[PBE] AlSb (F-43m): atomic volume = 30.4 Å3/atom; vs measured: volume = 28.86 Å³/atom (diffraction)
[WC] YRu2P2 (I4/mmm): near-Fermi-level density of states (DOS, window half-width ≈ 0.2 eV) = 0.376 states/eV per atom
[PBEsol] zinc-blende SiGe (F-43m), +1% biaxial strain in the (001) plane: electron effective mass m* = 0.28 m0
[r²SCAN] Mg3CdTe4 (P-43m): harmonic average of the effective mass of holes over crystal directions = 0.398 m0, energy relative to the composition-weighted average of CdTe and MgTe in their F-43m forms = 1.167 meV/atom
[r2SCAN+SOC] LaAuGe (P6_3mc), under biaxial strain of +0.75% in the (0001) plane: elastic strain energy = 1.241 meV/atom, avg. in-plane stress (+ = tension) = 1.222 GPa
[r²SCAN] Ta2VN3 (P-6): ρλ along the c-axis = 35.83 10⁻¹⁶ Ω m², Hill-averaged Poisson ratio = 0.248, polycrystalline longitudinal elastic wave velocity vl = 6.759 km s⁻¹, S-wave velocity of the polycrystalline material = 3.910 km s⁻¹, ΘD (elastic) = 587.1 K
[rev-vdW-DF2] BaAlSiH (P3m1): atomic volume = 21.0 Å3/atom
[AM05] Sc2GaC2 (I4/mmm): atomic volume = 13.4 Å3/atom
[PET-OMAD-S (machine-learned potential)] Cs3RbF4 (Pm-3m): atomic volume = 25.4 Å3/atom
[LDA] CdTe (Cmc21): atomic volume = 32.6 Å3/atom; vs measured: CdTe (F-43m): volume = 34.01 Å³/atom (diffraction)
[r²SCAN] yttrium thiophosphate (I-4): harmonic average of the effective mass of holes over crystal directions = 0.591 m0
[LDA] Ti2CGe MAX phase (P6_3/mmc): near-Fermi-level density of states (DOS, window half-width ≈ 0.2 eV) = 0.387 states/eV per atom